{"compound": "NbS2", "space_group": "Pa-3", "method": "HISS", "DOS near EF (about ±0.4 eV) [states/eV per atom]": 0.551}
{"compound": "BaNa6Sb", "space_group": "R-3m", "method": "WC", "DOS near EF (about ±0.2 eV) [states/eV per atom]": 0.510}
{"compound": "SnPbCd2Br4I4", "space_group": "P-1", "system": "+1.5% biaxial strain parallel to (100)", "method": "DFT (LDA)", "me* [m₀]": 0.33}
{"compound": "Y3CoC4", "space_group": "C2/m", "method": "optB86b-vdW", "remark": "doubtful: it includes the strain energy of another functional's geometry", "formation energy per atom [eV/atom]": -0.39}
{"compound": "Na2TlPTe4", "space_group": "I-42m", "method": "DFT-r2SCAN", "me* [m₀]": 0.78}
{"compound": "TiNiPtAl", "space_group": "F-43m", "method": "DFT-r2SCAN", "theoretical density [g cm⁻³]": 9.810, "average nearest-neighbor distance [Å]": 2.624, "length of lattice vector a [Å]": 6.060, "Ni-site bond length averaged over the 12 nearest neighbours [Å]": 2.759}
{"compound": "TaCo3", "space_group": "I4/mmm", "measured": "TaCo3 (Pm-3m): volume 12.36 Å³/atom (diffraction)", "method": "MACE-MPA-0 (machine-learned potential)", "average volume per atom [A^3/atom]": 12.3}
{"compound": "KVSe2", "space_group": "P63/mmc", "method": "DFT-PBEsol", "K0 [GPa]": 61}
{"compound": "SiS2", "space_group": "P4_2/nmc", "system": "fixed GeS2 cell", "method": "DFT (LDA)", "remark": "doubtful: a control may not isolate what it is meant to, or may not be quite as described", "K0 [GPa]": 34}
{"compound": "Cd2SnSe3S", "space_group": "Cm", "method": "PBEsol+D3(BJ)", "remark": "doubtful: it includes the strain energy of another functional's geometry", "formation energy per atom [eV/atom]": -0.40}
{"compound": "EuBr3", "space_group": "Cmcm", "method": "TASK", "largest atomic spin magnetic moment [μ_B]": 6.159}
{"compound": "Ca3W2N6", "space_group": "I4/mmm", "method": "DFT-HSE06", "remark": "doubtful: it includes the strain energy of another functional's geometry", "formation energy per atom [eV/atom]": -0.92}
{"compound": "Na2Sc2As2O", "space_group": "I4/mmm", "method": "optB88-vdW", "theoretical electronic band gap [eV]": 0.00}
{"compound": "ZrW2TaC4", "space_group": "C2/m", "method": "DFT-PBEsol", "formation energy per atom [eV/atom]": -0.37}
{"compound": "SrAlBi2", "space_group": "P4/mmm", "method": "DFT (LDA)", "average volume per atom [A^3/atom]": 27.6}
{"compound": "Nb8CuNi3In12", "space_group": "R-3m", "method": "PET-OMat-S (machine-learned potential)", "formation energy per atom [eV/atom]": 0.14}
{"compound": "EuCo4P3", "space_group": "P4/mmm", "system": "+1% biaxial strain parallel to (001)", "method": "DFT-r2SCAN", "average volume per atom [A^3/atom]": 13.8}
{"compound": "Sr3Zn2P4", "space_group": "C2/m", "method": "DFT-r2SCAN", "average volume per atom [A^3/atom]": 22.9}
{"compound": "bct In", "method": "optB88-vdW", "DOS near EF (about ±0.4 eV) [states/eV per atom]": 0.426}
{"compound": "MgBi2O6", "space_group": "P-42_1m", "method": "DFT (LDA)", "remark": "doubtful: it includes the strain energy of another functional's geometry", "formation energy per atom [eV/atom]": -1.49}
{"compound": "Si3Al2C2N3", "space_group": "R3m", "system": "at 16 GPa", "method": "r2SCAN+rVV10", "DOS near EF (about ±0.2 eV) [states/eV per atom]": 0.107}
{"compound": "YGaSnSi", "space_group": "P4/mmm", "system": "+3% biaxial strain parallel to (110)", "method": "HISS", "theoretical electronic band gap [eV]": 0.00}
{"compound": "As5P", "system": "sheet, +3% biaxial strain in its plane", "method": "DFT (LDA)", "remark": "doubtful", "electron affinity (EA) [eV]": 4.31}
{"compound": "Mg4HgSe5", "space_group": "I4/mmm", "method": "DFT-PBEsol", "average volume per atom [A^3/atom]": 21.0}
{"compound": "HfV3S5Te3", "space_group": "P3m1", "method": "PBEsol+DMFT", "largest persistent d-electron local moment in the paramagnet [μ_B]": 0.667, "instantaneous d-shell moment (maximum over sites) [μ_B]": 1.940, "quasiparticle mass enhancement factor m*/mb": 1.561}
{"compound": "Ga2Al4P5As", "space_group": "P3m1", "system": "-4.5% biaxial strain parallel to (0001)", "method": "PET-OMAD-S (machine-learned potential)", "average volume per atom [A^3/atom]": 19.4}
{"compound": "Ti6AgAu", "space_group": "Pm-3", "method": "SG4", "formation energy per atom [eV/atom]": -0.21}
{"compound": "MnAu5Ag2", "space_group": "I4/mmm", "method": "DFT-HSE06", "net magnetic moment μ [Bohr magnetons per atom]": 0.58}
{"compound": "Zr27O49", "space_group": "P3m1", "system": "+1.6% biaxial strain parallel to (11-20)", "method": "HSE12", "theoretical direct band gap [eV]": 0.854}
{"compound": "Hf2VC2N", "space_group": "Imm2", "method": "PBEsol+DMFT", "largest persistent d-electron local moment in the paramagnet [μ_B]": 0.374, "instantaneous d-shell moment (maximum over sites) [μ_B]": 1.819, "quasiparticle mass enhancement factor m*/mb": 1.321}
{"compound": "SrN6", "space_group": "Fddd", "measured": "formation enthalpy 8.8 kJ/mol (298 K)", "method": "PBEsol+D3(BJ)", "formation energy per atom [eV/atom]": -0.57}
{"compound": "MnB", "space_group": "Cmcm", "system": "+0.8% biaxial strain parallel to (010)", "method": "HISS", "DOS near EF (about ±0.2 eV) [states/eV per atom]": 0.234, "spin polarization around the Fermi energy [%]": -17.70, "largest atomic spin magnetic moment [μ_B]": 2.913}